compound & symmetry & system & measured & functional & result \\
\hline
PdAl$_{2}$ & Fm$\bar{3}$m & - & - & HSE06 & E$_{form}$ -0.72 eV per atom \\
rhombohedral potassium niobium oxide & R3m & (0001)-plane biaxial strain: +2%, cell clamped out of plane & - & SevenNet-0+D3(BJ) (machine-learned potential) & E(ε) − E(0) 9.509 meV/atom; average in-plane stress (tensile positive) 5.381 GPa \\
GaAlNP & P3m1 & - & - & HSE03 & calculated band gap 0.00 eV \\
gallium(III) arsenide & Cmc2$_{1}$ & - & GaAs (cubic, F-43m): bulk modulus 75 GPa & r²SCAN & bulk modulus K 72 GPa \\
Sc4InSiC2 & P-6m2 & on the lattice of Sc4InGeC2 & - & HSE06 & mean density of states in a window of roughly ±0.2 eV centred on E$_{F}$ 0.212 states/eV per atom \\
Sn$_{2}$GeSi & P3m1 & -0.75% (11$\bar{2}$0) biaxial strain & - & r²SCAN & (11$\bar{2}$0) out-of-plane strain 0.667 % \\
SrZrPt$_{2}$ & P4/mmm & - & - & vdW-DF2 & E$_{form}$ -1.09 eV per atom \\
HgZn$_{4}$S$_{5}$ & I$\bar{4}$ & - & - & r²SCAN & static dielectric constant 10.3 \\
Nb4ZnGaC2 & P-6m2 & - & - & HSEsol & calculated band gap 0.00 eV \\
Zn$_{5}$S$_{3}$Te$_{2}$ & C2 & - & - & PBEsol & polycrystalline transverse sound velocity 2.429 km/s; Debye temperature derived from elastic moduli 286.9 K \\
Al$_{2}$In$_{2}$BiAsSb$_{2}$ & Fmm2 & - & - & TPSS & calculated minimum direct band gap 0.242 eV \\
β-gallium(II) sulfide & P6$_{3}$/mmc & - & - & LDA & lowest zone-center optical phonon frequency (negative if imaginary) 25.40 cm^-1 \\
beta-MoB & Cmcm & -0.5% biaxial strain in the (010) plane & unstrained MoB (I41/amd): volume 10.23 Å³/atom (diffraction) & PET-OMat-S (machine-learned potential) & average volume per atom 10.3 Å³ per atom \\
CaSbS$_{2}$Br & C2/m & - & - & DD-RSH-CAM & calculated minimum direct band gap 2.697 eV \\
Ca$_{2}$BiBr & R$\bar{3}$m & +2% [0001] uniaxial strain & - & PBEsol & lowest zone-center optical phonon frequency (negative if imaginary) 40.29 cm^-1 \\
Ag$_{2}$HgPbS$_{2}$Te$_{2}$ & Fmm2 & - & - & PET-OMAD-S (machine-learned potential) & G$_{VRH}$ 8.23 GPa; aggregate Young's modulus Y (VRH) 23.29 GPa; VRH Poisson's ratio 0.415; longitudinal sound speed in the polycrystalline material 2.891 km/s; polycrystalline transverse sound velocity 1.103 km/s; Debye temperature derived from elastic moduli 121.3 K \\